First-principles data

crystal & space group & theory & shear modulus [GPa] & Young's modulus [GPa] & lab value \\
\hline
MoRh8 & C2/m & r2SCAN meta-GGA & 160 & 405 & - \\
InCrO3 & R3c & r2SCAN meta-GGA & 94 & 242 & - \\
MoTc2B2 & C2/m & DFT (PBEsol) & 173.6 & 443 & - \\
FePd2 & I4/mmm & r2SCAN meta-GGA & 42 & 117 & - \\
magnesite (MgCO3) & R-3c & r²SCAN+rVV10 & 74 & 185 & shear modulus 68 GPa (Voigt-Reuss-Hill average of ultrasonic constants), Young's modulus 169.7 GPa (magnesite) \\
CaZrP2 & R-3m & r2SCAN meta-GGA & 59 & 144 & - \\
Ti2VMoB8 & R3m & r2SCAN meta-GGA & 255 & 584 & - \\
CdCl2-type NiCl2 & R-3m & r²SCAN+U+rVV10 & 18 & 45 & - \\
MnFeV2O6 & P1 & r²SCAN+U & 67 & 177 & - \\
Ba6Hf3TaMoReO18 & Pm & r2SCAN meta-GGA & 105 & 261 & - \\
FrNdHgPoTe2 & Cmcm & r²SCAN+rVV10 & 10.5 & 26.8 & - \\
CrTa19Nb4S16 & Pm & r²SCAN+rVV10 & 72 & 184 & - \\